Simulation summary

Ga2PBi in I-42d
functional: PET-OMAD-S (machine-learned potential)
average lattice thermal conductivity at 300 K: 7.952 W m-1 K-1
in-plane (⊥ c) lattice thermal conductivity at 300 K: 8.330 W m-1 K-1
c-axis κ<sub>lat</sub> at 300 K: 7.195 W m-1 K-1
directionally averaged lattice thermal conductivity at 300 K without isotope scattering: 8.016 W m-1 K-1

BaZn2 in P6/mmm
functional: DFT (PBEsol)
DOS near E<sub>F</sub> (about ±0.4 eV): 0.822 states/eV per atom
polarization-averaged intraband plasma energy: 4.728 eV
free-carrier plasma energy in the ab plane: 4.859 eV
Drude ħω_p (c-axis component): 4.455 eV
directionally averaged resistivity–mean free path product: 14.19 10⁻¹⁶ Ω m²
(ρλ)_ab: 14.66 10⁻¹⁶ Ω m²

POF in Pna2<sub>1</sub>
functional: HSE06+D3(BJ)
calculated minimum direct energy gap: 4.887 eV

PdK<sub>2</sub>O<sub>2</sub> in Immm
functional: CHGNet 0.3.0 (machine-learned potential)
lowest optical-branch frequency at the BZ center (negative for an imaginary mode): -64.06 cm^-1

SnSi3 in P-3m1, +1.5% uniaxial strain along [0001]
functional: r2SCAN meta-GGA
unit cell dimension a: 4.017 Å
lattice parameter c: 13.58 Å
mass density: 3.553 g/cc
average nearest-neighbor distance: 2.432 Å
smallest first-neighbour distance of silicon: 2.381 Å
largest Si–ligand distance in the first coordination shell: 2.638 Å

ordered Cd<sub>0.2</sub>Hg<sub>0.2</sub>Zn<sub>0.6</sub>Se in R3m, on the lattice of CdHgZn3S5
functional: r2SCAN meta-GGA
average nearest-neighbor distance: 2.382 Å
average distance from the Se site to its 4 nearest neighbors: 2.428 Å

Ni<sub>5</sub>V in Cmmm
functional: PET-OMat-S (machine-learned potential)
heat of formation: -0.17 eV atom⁻¹

ordered Ba<sub>0.5</sub>Sr<sub>0.5</sub>Se<sub>0.5</sub>Te<sub>0.5</sub> in R3m
functional: HSE06 hybrid DFT
volume: 36.9 Å³/atom

Hf<sub>5</sub>Sc in P-62m
functional: r2SCAN+SOC
heat of formation: -0.01 eV atom⁻¹

Sn<sub>3</sub>CdPb<sub>2</sub>Se<sub>6</sub> in C2/m
functional: PET-MAD-S 1.6 (machine-learned potential)
heat of formation: -0.54 eV atom⁻¹

La2RuPtSi6 in Amm2
functional: HSE06 hybrid DFT
isotropic aggregate V<sub>S</sub>: 3.256 km/s
θ<sub>D</sub> from elastic constants: 410.9 K

MoYN<sub>3</sub> in Ama2, -1.5% biaxial strain in the (010) plane
functional: r2SCAN meta-GGA
largest N–ligand distance in the first coordination shell: 2.164 Å
lattice strain Δd/d<sub>0</sub> of the (010) planes: 1.522 %

MgCaO<sub>2</sub> in P4/nmm
functional: PBEsol+D3(BJ)
calculated bandgap: 2.89 eV

Zn<sub>3</sub>LaMg<sub>2</sub> in P6/mmm
functional: DFT (PBEsol)
room-temperature resistivity: 41.6 micro-ohm cm

CaTiF5 in C2/c
functional: HSE06 hybrid DFT
unit cell dimension a: 9.105 Å
b-axis lattice constant: 6.628 Å
lattice parameter c: 7.711 Å
mass density: 2.881 g/cc
average nearest-neighbor distance: 1.994 Å
β (conventional cell): 115.0 °
observed: b = 6.614 Å (single crystal, X-ray diffraction, on the paper's own axes)

InSiO<sub>3</sub> in P-31m
functional: HSE06 hybrid DFT
electron effective mass m*: 0.35 m₀

Rb3SO4F in P-43m
functional: HSE06 hybrid DFT
calculated minimum direct energy gap: 6.358 eV

CoFePt2 in I-4m2
functional: HSE06 hybrid DFT
remark: not the ground state
heat of formation: -0.41 eV atom⁻¹

CoSi<sub>2</sub> in P4/mmm
functional: HSE06 hybrid DFT
calculated bandgap: 0.00 eV

SnTl<sub>2</sub>MgS<sub>4</sub> in I-42m
functional: HSE06 hybrid DFT
heat of formation: -0.71 eV atom⁻¹

Cs2GeCl5Br in I4mm, -0.8% uniaxial strain along [110]
functional: r2SCAN meta-GGA
lowest optical-branch frequency at the BZ center (negative for an imaginary mode): 47.87 cm^-1

ordered Mg<sub>0.5</sub>Cd<sub>0.25</sub>Zn<sub>0.25</sub>Se in Cm
functional: HSE06 hybrid DFT
mass density: 4.296 g/cc
average nearest-neighbor distance: 2.535 Å
unit cell dimension a: 15.51 Å
b-axis lattice constant: 4.201 Å
lattice parameter c: 7.275 Å
β (conventional cell): 117.8 °

ordered In<sub>0.2</sub>Ga<sub>0.8</sub>Bi in I-4m2
functional: DFT (PBEsol)
second-order elastic constant C<sub>33</sub>: 56.73 GPa
second-order elastic constant C<sub>44</sub>: 22.48 GPa
isotropic Poisson ratio (VRH): 0.311
longitudinal sound velocity v<sub>l</sub> (polycrystalline): 2.964 km/s
isotropic aggregate V<sub>S</sub>: 1.552 km/s
θ<sub>D</sub> from elastic constants: 161.2 K

Zr<sub>2</sub>GeN in P6<sub>3</sub>/mmc
functional: TM
heat of formation: -1.31 eV atom⁻¹